{"formula": "SnSi3C2Ge2", "sg": "Cm", "xc": "PBE", "average volume per atom [Å³/atom]": 17.1}
{"formula": "CrMo2N3", "sg": "No. 155", "xc": "MACE-MPA-0 (machine-learned potential)", "average volume per atom [Å³/atom]": 9.4}
{"formula": "InGa2As3", "sg": "I-4m2", "case": "+0.8% biaxial strain in the (001) plane", "xc": "RPBE", "average volume per atom [Å³/atom]": 27.2}
{"formula": "ordered Ge0.3Si0.7", "sg": "No. 160", "case": "biaxial ε∥ = -0.8%, (010) plane", "xc": "PET-OMAD-S (machine-learned potential)", "average volume per atom [Å³/atom]": 20.5}
{"formula": "Ge3Si", "sg": "R3m", "xc": "PET-OMat-S (machine-learned potential)", "average volume per atom [Å³/atom]": 22.9}
{"formula": "ScAlO3", "sg": "C2/m", "case": "+1.6% biaxial strain in the (001) plane", "measured": "unstrained ScAlO3 (Pnma): volume 9.30 Å³/atom (283 K, diffraction)", "xc": "PBEsol", "average volume per atom [Å³/atom]": 11.5}
{"formula": "GeSi5", "sg": "No. 156", "case": "biaxial ε∥ = -1%, (0001) plane", "xc": "GFN1-xTB (tight binding)", "average volume per atom [Å³/atom]": 22.0}
{"formula": "ReSe4W", "sg": "No. 11", "case": "under an applied pressure of 6 GPa", "xc": "PBE+D3(BJ)", "average volume per atom [Å³/atom]": 18.5}
{"formula": "Li2NbO6Ta", "sg": "No. 146", "case": "ε_[1-100] = +2.4%, uniaxial", "xc": "PET-OMAD-S (machine-learned potential)", "average volume per atom [Å³/atom]": 10.6}
{"formula": "tungsten hexachloride (WCl6)", "sg": "No. 229", "measured": "WCl6 (R-3): volume 25.50 Å³/atom (diffraction)", "xc": "r2SCAN+rVV10", "average volume per atom [Å³/atom]": 33.9}
{"formula": "Ge5STe4", "sg": "Cm", "case": "+2.4% biaxial strain in the (001) plane", "xc": "r2SCAN", "average volume per atom [Å³/atom]": 27.4}
{"formula": "yttrium orthoaluminate (YAlO3)", "sg": "No. 167", "case": "initial structure: R-3c", "measured": "YAlO3 (P63/mmc): volume 12.34 Å³/atom (diffraction)", "xc": "PBE", "average volume per atom [Å³/atom]": 10.4}
{"formula": "KCsClI", "sg": "P4/mmm", "case": "at 2 GPa", "xc": "PBEsol", "average volume per atom [Å³/atom]": 40.1}
{"formula": "AsClCuLa", "sg": "No. 160", "xc": "revPBE", "average volume per atom [Å³/atom]": 35.6}
{"formula": "C5MoTi4", "sg": "No. 166", "case": "ε_[0001] = +0.5%, uniaxial", "xc": "PET-MAD-S 1.6 (machine-learned potential)", "average volume per atom [Å³/atom]": 10.3}
{"formula": "BInN2", "sg": "No. 8", "case": "ε_[010] = +1%, uniaxial", "xc": "LDA", "average volume per atom [Å³/atom]": 11.2}